Calculated properties

Experiment gives WS2 (P63/mmc) a = 3.154 Å (2H). At the r²SCAN+D3(BJ) level, 2H-tungsten disulfide shows a length of lattice vector a of 3.169 Å and a unit-cell parameter c of 12.40 Å.
According to r2SCAN, $\mathrm{Sn_{As}}$ (next to 4 In) in In$_{4}$GaAs$_{5}$ in #44 (20% Sn) has a length of lattice vector a of 4.166 Å, a unit-cell parameter b of 21.86 Å, a unit-cell parameter c of 6.242 Å, a mean distance between the dopant and its 4 nearest neighbours of 2.842 Å and a lattice volume change on a per-atom basis of 4.163 %.
In the lab, Ag (P63/mmc) shows a = 2.93, c = 4.79 Å (diffraction). In the lab, Ag (phase not stated) shows a density of 10.5 g/cm³ (293 K, cubic). At the PBEsol level, hcp silver shows a length of lattice vector a of 2.849 Å, a unit-cell parameter c of 4.738 Å, a volumetric mass density of 10.76 g/cm3, a nearest-neighbor distance averaged over all atoms of 2.849 Å and a smallest interatomic separation of 2.849 Å.
According to PBEsol, a nanosheet of MoTe$_{2}$ (molybdenum ditelluride) has a length of lattice vector a of 3.359 Å, a unit-cell parameter b of 6.318 Å and an out-of-plane distance between the outermost atoms of 4.101 Å.
At the PBEsol level, Al$_{3}$In$_{2}$As$_{3}$Sb$_{2}$ in #8 shows a length of lattice vector a of 14.12 Å, a unit-cell parameter b of 4.264 Å and a unit-cell parameter c of 10.41 Å.
According to PBEsol, Hg substituting for Al (site 4 of 6) in GaAl6N7 in R3m (5.56% Hg) has a length of lattice vector a of 3.125 Å, a unit-cell parameter c of 53.87 Å, a mean distance between the dopant and its 4 nearest neighbours of 2.212 Å and a lattice volume change on a per-atom basis of 2.264 %.
According to PBEsol, Mg$_{2}$Cd$_{2}$Zn$_{8}$O$_{11}$Cl in #1 has a length of lattice vector a of 6.382 Å, a unit-cell parameter b of 6.383 Å and a unit-cell parameter c of 8.848 Å.
At the LDA level, NaLiTa$_{2}$O$_{6}$ in #146 shows a length of lattice vector a of 5.270 Å, a unit-cell parameter c of 13.62 Å, a volumetric mass density of 7.417 g/cm3, a nearest-neighbor distance averaged over all atoms of 1.967 Å and a mean separation ⟨d⟩ between tantalum and its 6 closest neighbors of 1.973 Å.
According to PBE, $\mathrm{S_{Ge}}$ (next to 1 Ge and 3 Sn) in SnSi$_{2}$Ge$_{3}$ in #156 (1 in 12) has a length of lattice vector a of 4.078 Å, a unit-cell parameter c of 10.22 Å, a mean distance between the dopant and its 4 nearest neighbours of 2.655 Å and a lattice volume change on a per-atom basis of -0.085 %.
At the PBEsol level, $\mathrm{O_{N}}$ (site 1 of 2) in β-germanium nitride (6.25% O) shows a length of lattice vector a of 8.154 Å, a unit-cell parameter c of 3.113 Å, a mean distance between the dopant and its 3 nearest neighbours of 1.929 Å and a lattice volume change on a per-atom basis of 2.001 %.
According to PBEsol, $\mathrm{C_{N}}$ in ZrN (zirconium nitride) in #63 (under -1.5% of biaxial strain in the (11-20) plane, 25% C) has a length of lattice vector a of 3.232 Å, a unit-cell parameter b of 5.400 Å, a unit-cell parameter c of 5.360 Å, a mean distance between the dopant and its 6 nearest neighbours of 2.269 Å and a lattice volume change on a per-atom basis of 1.201 %.
According to r2SCAN, $\mathrm{P_{C}}$ (site 4 of 6) in NbSi$_{5}$C$_{6}$ in #156 (1 in 24) has a length of lattice vector a of 3.141 Å, a unit-cell parameter c of 15.80 Å, a mean distance between the dopant and its 4 nearest neighbours of 2.155 Å and a lattice volume change on a per-atom basis of 2.448 %.